GGA-PBEsol predicts that the (110) face of MgSrSe2 (P4/mmm) (film thickness 11.8 Å) has an electron affinity of 3.39 eV.

Experimentally, Ta2O5 (phase not stated) has an electron affinity of 3.3 eV. r²SCAN predicts that the (010) face of Ta2O5 (Cmmm) (film thickness 13.1 Å) has an electron affinity of 4.59 eV.

PW91 gives NiPtAs4 (P21/c) a density of states within about 0.4 eV of the Fermi level of 0.233 states/eV per atom and an energy of mixing from PtAs2 and NiAs2 in the Pa-3 structure of 14.41 meV/atom.

r2SCAN+rVV10 predicts that Al-site Sn (site 2 of 2) in Al2HgSe4 (C2) (25% Sn doping, +3% biaxial strain in the (110) plane) has a computed widest gap near the Fermi level of 0.972 eV and a computed gap between filled and empty levels of 0.000 eV.

GGA-PBEsol gives the (11-20) surface of Sr2N (R-3m) (5.7 Å film) a surface energy of 0.69 J/m².

r²SCAN gives the (11-20) surface of Ga2NAs (P3m1) (3.6 Å film) an electron affinity of 3.12 eV.

GGA-PBEsol gives a neutral N vacancy (next to 3 Ge and 1 Mg) in MgGeN2 (P3m1) (36-atom cell) a mean outward shift of the defect site's first shell of neighbours of -0.017 Å and a largest shift of a host atom of 0.057 Å.

MACE-MPA-0 (machine-learned potential) gives the (010) surface of Cd2SnO4 (Pbam) (10.0 Å film) a surface energy of 0.80 J/m².

revPBE gives the (010) surface of TiTaAl4 (Amm2) (7.8 Å film) a work function of 4.24 eV.

HSE gives a neutral Sn-on-Zn antisite in a sheet of ZnSn2O3 (36-atom supercell) a computed widest gap near the Fermi level of 3.377 eV and a computed gap between filled and empty levels of 3.377 eV.

In the lab, GeSe (Pnma) shows a band gap of 1.2 eV (optical). GGA-PBE gives alpha-GeSe (Pnma) a computed band gap of 0.63 eV.

PBE+D3 gives the (11-20) face of AlGaInSb3 (P3m1) (film thickness 8.9 Å) an electron affinity of 3.75 eV.

r²SCAN gives O-site N in NaO4I (C2/c) (1 of 16 replaced) (remark: doubtful) a substitution energy of 4.58 eV.

GGA-PBE gives Pd2Pt2GeSi3 (Pm) a lattice constant a of 5.689 Å, a lattice constant b of 3.589 Å and a lattice constant c of 6.118 Å.

In the lab, InP (zincblende, F-43m) shows an electron affinity of 4.38 eV. PBE+D4 predicts that the (11-20) face of WZ InP (film thickness 8.3 Å) has an electron affinity of 3.89 eV.

GGA-PBE gives Ge-site As (next to 2 Si and 2 Sn) in SnSi3Ge4 (Pmm2) (doped with 6.25% arsenic) a computed gap between filled and empty levels of 0.000 eV.

GGA-PBEsol predicts that C substituting for N (site 3 of 4) in GeSi2N4 (P21/m) (1 in 16) has a net spin moment of the cell of 1 μB and a largest spin moment on one atom of 0.378 μB.

r²SCAN gives the neutral Mg vacancy in normal spinel TiMg2O4 (Fd-3m) (28-atom supercell) a computed widest gap near the Fermi level of 4.155 eV and a computed gap between filled and empty levels of 0.000 eV.

GGA-PBE predicts that InGaNAs (P3m1) has a lattice constant a of 3.703 Å, a lattice constant c of 6.637 Å, a density of 5.761 g/cm³, a mean distance to the nearest neighbour of 2.279 Å and a shortest distance between two atoms of 2.188 Å.

GGA-PBE gives rock-salt ZrN a density of states within about 0.2 eV of the Fermi level of 0.326 states/eV per atom and a mean Fermi velocity of 10.35 10⁵ m/s.

MACE-MPA-0 (machine-learned potential) predicts that Al2GaInO6 (Cm) has a volume of 11.2 Å³ per atom.

When Ga2Te2Se (defect zincblende, periodic 2D vacancy structures, F-43m) is measured, the bulk modulus is 45 GPa (powder, 300 K, high-pressure X-ray diffraction in diamond anvil cell). MACE-MPA-0 (machine-learned potential) predicts that Ga2Te2Se (Cc) has a bulk modulus of 25 GPa.

CHGNet 0.3.0+D3(BJ) (machine-learned potential) predicts that a sheet of WSSe (R3m) (2 layers) has a cleavage energy of 0.55 J/m².

GGA-PBEsol gives a neutral Se-on-S antisite (next to 2 Bi and 4 Sc) in a sheet of BiScSSeTe (20-atom supercell) (remark: doubtful) an ionization potential of 5.51 eV.

GGA-PBE gives the (100) face of In3P2Sb (I-4m2) (film thickness 8.6 Å) an electron affinity of 3.81 eV.

LDA gives a neutral C interstitial defect in TlMo3Te3 (P6_3/m) (28-atom cell, μi = μi(pure element)) (remark: doubtful: it includes the strain energy of another functional's geometry) a formation energy of 2.11 eV.

When TaCs2Cl6 (Fm-3m) is measured, the volume is 30.10 Å³/atom (200 K, diffraction). GGA-PBE predicts that TaCs2Cl6 (I4/mmm) has a volume of 33.3 Å³ per atom.

GGA-PBEsol gives the (100) face of VTiO4 (I-4m2) (film thickness 7.5 Å) a density of states within about 0.2 eV of the Fermi level of 0.396 states/eV per atom, a spin polarisation near the Fermi level of 75.46 % and a largest spin moment on one atom of 1.040 μB.

PBE+D3(BJ) gives S-site Cl (next to 2 Ta and 1 W) in MoW2TaS8 (Pmm2) (1 of 16 replaced) a density of states within about 0.4 eV of the Fermi level of 0.133 states/eV per atom.

rev-vdW-DF2 predicts that Ge-site Si (next to 4 Ge) in Sn3Ge5 (R3) (1 of 20 replaced) has a substitution energy of 0.27 eV.

GGA-PBE gives the (010) face of CuSrBaO3 (Imm2) (film thickness 8.1 Å) a computed band gap of 0.51 eV.

GGA-PBEsol predicts that Hg-site Tl (site 1 of 2) in In2Hg5Te8 (I-4m2) (1 of 10 replaced) (remark: doubtful) has a substitution energy of 0.34 eV.